Ag2CdTiO4 [P-3m1], Zr substituting for Ti, 1 in 4 by PBEsol → lattice parameter a 3.175 Å, length of lattice vector c 12.63 Å, average bond length at the dopant site (6 nearest neighbors) 2.111 Å, relative change in volume per atom 2.797 %
β-bismuth monoiodide, bromine dopant on an iodine site (site 1 of 2), sublattice concentration 1/12 by PET-OMAD-S+D3(BJ) (machine-learned potential) → substitution energy -0.14 eV
(11-20) CoAl3 surface [R-3m, no. 166], 5.6 Å thick film by LDA → E_vac − EF 4.17 eV
Zn2PI [P3m1] by PBEsol (remark: doubtful) → ε∞ (isotropic average) 7.484
alpha-Ga2O3 [R-3c], (0001) surface, 6.7 Å film by PBEsol → surface energy σ 1.04 J m⁻²
HfO2 (hafnium oxide) [Pca21, no. 29], niobium dopant on a hafnium site, 25% Nb substitution by PBEsol → net μ_spin per cell 1 μB, highest spin magnetic moment among all atomic sites 0.682 μB
KSrCO3F [P-6m2, no. 187] by PBE → computed lowest direct band-gap energy E_dir 4.178 eV [lab value: optical gap = 6.36 eV (single crystal, UV transmission cut-off wavelength)]
Ga4Se3S [P3m1, no. 156], neutral gallium on the selenium site (site 1 of 3), 32-atom simulation cell, with respect to the elemental phases by LDA (remark: doubtful: it includes the strain energy of another functional's geometry) → ΔEf 2.96 eV
(11-20) TiMoNH surface [R3m, no. 160], 7.4 Å thick film by LDA → E_vac − EF 3.89 eV
(11-20) WC-type tantalum arsenide surface, 6.8 Å thick film by PBEsol (remark: doubtful: the gap is so narrow that the bands may be crossed or inverted) → computed VBM–CBM gap 0.10 eV
Cd2HfSiO6 [Cm, no. 8] by PBEsol → CBM effective mass 0.32 m_e
(110) alpha-HAlO2 surface, 5.5 Å thick film by MACE-MPA-0 (machine-learned potential) (remark: doubtful: the cells may differ in a second way, such as a distortion that only some of them made, so their differences needn't come from the stated change) → surface energy σ 1.02 J m⁻² [lab value: HAlO2 (boehmite, Cmcm): mean surface energy = 0.5 J/m²]
ZrPbPBr [Pmn21, no. 31] by optB88-vdW (remark: doubtful: it includes the strain energy of another functional's geometry) → heat of formation -0.81 eV per atom
NiFe, (110) film, ~9 Å slab cut parallel to {100} of the cubic parent structure, with Cu occupying the outermost Fe sites by PBEsol → average nearest-neighbour interatomic distance 2.433 Å, thickness between the outermost atoms 7.025 Å, distance from a substituted site to the nearest host atom in the film 2.477 Å
GaAl4As5 [Imm2, no. 44] by PET-OMat-S (machine-learned potential) → frequency of the lowest Γ-point optical mode (negative values denote imaginary frequencies) 68.52 cm⁻¹
ZnTe (zinc telluride) [F-43m, no. 216], (110) surface plane, 6.6 Å thick film by HSEsol → electron affinity 3.46 eV [lab value: ZnTe (zincblende, F-43m): electron affinity = 3.53 eV (300 K)]
CsRbSb2O6 [Fm-3m, no. 225] by r2SCAN (remark: doubtful) → density of states within about 0.4 eV of the Fermi energy 0.109 states/eV per atom
CdBe4Au3 [R3, no. 146], zinc dopant on a beryllium site (13-fold site), 12.5% Zn substitution by PBE+D3(BJ) → density of states within about 0.4 eV of the Fermi energy 0.195 states/eV per atom
tetragonal CsAuCl3 perovskite [I4/mmm] by MACE-MPA-0 (machine-learned potential) → heat of formation -1.17 eV per atom
B2 NiMn [Pm-3m], (110) surface, 10.1 Å film by PBEsol → surface energy σ 2.00 J m⁻²
SrAg2Au3 [Cmmm] by PET-OMAD-S (machine-learned potential) → average volume per atom 20.7 Å³ per atom
GaAlAsSb [R3m], neutral As-on-Ga antisite, under +0.8% of biaxial strain in the (0001) plane (on the ordered crystal's own axes), 28-atom cell by LDA (remark: doubtful) → net μ_spin per cell 0.000 μB
(100) NiPt surface [C2/m, no. 12], 8.7 Å thick film by PBEsol → E_vac − EF 5.39 eV
FeTi2S2Se2 [C2/m, no. 12] by PBEsol → shortest nearest-neighbor distance 2.290 Å
As2Te3 (arsenic telluride) [C2/m, no. 12], sheet, layer count 3 by r2SCAN+D3(BJ) (remark: doubtful) → reciprocal of the direction-averaged inverse hole effective mass 0.675 m_e
HfTiO4 (hafnium titanate) [C2/m, no. 12], (100) surface plane, 5.0 Å thick film by PBE → computed VBM–CBM gap 2.70 eV [lab value: HfTiO4 (orthorhombic, Pbcn): optical gap = 3.42 eV (film, as deposited, indirect allowed transition, XPS Hf:Ti 0.48:0.52, optical absorption)]
WZ indium arsenide by HSE06 → computed VBM–CBM gap 0.22 eV [lab value: InAs (wurtzite, P63mc): band gap = 0.44 eV (nanostructure, 300 K, polarized photocurrent spectroscopy)]
(110) W5Mo2 surface [C2/m, no. 12], 12.9 Å thick film by PBEsol → density of states within about 0.2 eV of the Fermi energy 0.685 states/eV per atom
epsilon-indium monoselenide, sheet, layer count 2 by HSE06 → computed VBM–CBM gap 1.76 eV [lab value: InSe (P-6m2): optical gap = 2.84 eV (film, 1 layer, 300 K, photoluminescence)]
(10-10) hexagonal close-packed lead surface, 14.9 Å thick film by PBEsol → E_vac − EF 3.81 eV [lab value: Pb (fcc, Fm-3m): work function = 4.25 eV (photoelectric emission)]
CoSb3 (cobalt triantimonide) [Im-3, no. 204], neutral cobalt vacancy, Sb-rich case, periodic cell with 32 atoms by PBE → ΔEf 1.45 eV
W3MoS4Te4 [Pm, no. 6], neutral hydrogen interstitial, supercell size: 24 atoms by r2SCAN+D3(BJ) → density of states within about 0.4 eV of the Fermi energy 0.258 states/eV per atom